Computed values

orthorhombic SrTbIr2 [Pmmn] | a learned potential, on a structure that the potential relaxed and DFT didn't | volume by a learned potential, on a structure that it relaxed and DFT didn't 25.11 Å³ per atom | formation energy by a learned potential, on a structure that it relaxed and DFT didn't -0.384 eV per atom | energy above rivals by a learned potential, on a structure that it relaxed and DFT didn't 227 meV per atom
Na2Mg5Al18O32F2 [R-3m] | a learned potential, on a structure that the potential relaxed and DFT didn't | volume by a learned potential, on a structure that it relaxed and DFT didn't 10.39 Å³ per atom | formation energy by a learned potential, on a structure that it relaxed and DFT didn't -3.387 eV per atom | energy above rivals by a learned potential, on a structure that it relaxed and DFT didn't 33 meV per atom
triclinic GdBi11S6O30 [P1] | a learned potential, on a structure that the potential relaxed and DFT didn't | volume by a learned potential, on a structure that it relaxed and DFT didn't 13.87 Å³ per atom | formation energy by a learned potential, on a structure that it relaxed and DFT didn't -1.431 eV per atom | energy above rivals by a learned potential, on a structure that it relaxed and DFT didn't 99 meV per atom
monoclinic Ta2O5 [C2/m] | a learned potential, on a structure that the potential relaxed and DFT didn't | volume by a learned potential, on a structure that it relaxed and DFT didn't 12.27 Å³ per atom | formation energy by a learned potential, on a structure that it relaxed and DFT didn't -3.019 eV per atom | energy above rivals by a learned potential, on a structure that it relaxed and DFT didn't 67 meV per atom; vs observed: Ta2O5 (Pmmm): volume 12.73 Å³/atom (diffraction); Ta2O5 (phase not stated): formation enthalpy -2047 kJ/mol (298 K)
NbNi2Si2 [I4/mmm] | a learned potential, on a structure that the potential relaxed and DFT didn't | volume by a learned potential, on a structure that it relaxed and DFT didn't 12.71 Å³ per atom | formation energy by a learned potential, on a structure that it relaxed and DFT didn't -0.581 eV per atom | energy above rivals by a learned potential, on a structure that it relaxed and DFT didn't 50 meV per atom
monoclinic PbHf24Si7O64 [C2] | a learned potential, on a structure that the potential relaxed and DFT didn't | volume by a learned potential, on a structure that it relaxed and DFT didn't 10.58 Å³ per atom | formation energy by a learned potential, on a structure that it relaxed and DFT didn't -3.618 eV per atom | energy above rivals by a learned potential, on a structure that it relaxed and DFT didn't 58 meV per atom
orthorhombic Ti2AlSi2Se [Cmcm] | a learned potential, on a structure that the potential relaxed and DFT didn't | volume by a learned potential, on a structure that it relaxed and DFT didn't 15.56 Å³ per atom | formation energy by a learned potential, on a structure that it relaxed and DFT didn't -0.666 eV per atom | energy above rivals by a learned potential, on a structure that it relaxed and DFT didn't 106 meV per atom
triclinic AgLa7Ni8O32 [P1] | a learned potential, on a structure that the potential relaxed and DFT didn't | volume by a learned potential, on a structure that it relaxed and DFT didn't 12.80 Å³ per atom | formation energy by a learned potential, on a structure that it relaxed and DFT didn't -1.661 eV per atom | energy above rivals by a learned potential, on a structure that it relaxed and DFT didn't 245 meV per atom
cubic La4Si3 [I-43d] | a learned potential, on a structure that the potential relaxed and DFT didn't | volume by a learned potential, on a structure that it relaxed and DFT didn't 28.47 Å³ per atom | formation energy by a learned potential, on a structure that it relaxed and DFT didn't -0.694 eV per atom | energy above rivals by a learned potential, on a structure that it relaxed and DFT didn't 10 meV per atom
orthorhombic Rb2PdBi [Cmcm] | a learned potential, on a structure that the potential relaxed and DFT didn't | volume by a learned potential, on a structure that it relaxed and DFT didn't 35.24 Å³ per atom | formation energy by a learned potential, on a structure that it relaxed and DFT didn't -0.292 eV per atom | energy above rivals by a learned potential, on a structure that it relaxed and DFT didn't 77 meV per atom
tetragonal Ta9Si2As4 [I-42m] | a learned potential, on a structure that the potential relaxed and DFT didn't | volume by a learned potential, on a structure that it relaxed and DFT didn't 16.43 Å³ per atom | formation energy by a learned potential, on a structure that it relaxed and DFT didn't -0.522 eV per atom | energy above rivals by a learned potential, on a structure that it relaxed and DFT didn't 102 meV per atom
RbAu3Ga4 [P4/mmm] | a learned potential, on a structure that the potential relaxed and DFT didn't | volume by a learned potential, on a structure that it relaxed and DFT didn't 21.16 Å³ per atom | formation energy by a learned potential, on a structure that it relaxed and DFT didn't -0.196 eV per atom | energy above rivals by a learned potential, on a structure that it relaxed and DFT didn't 68 meV per atom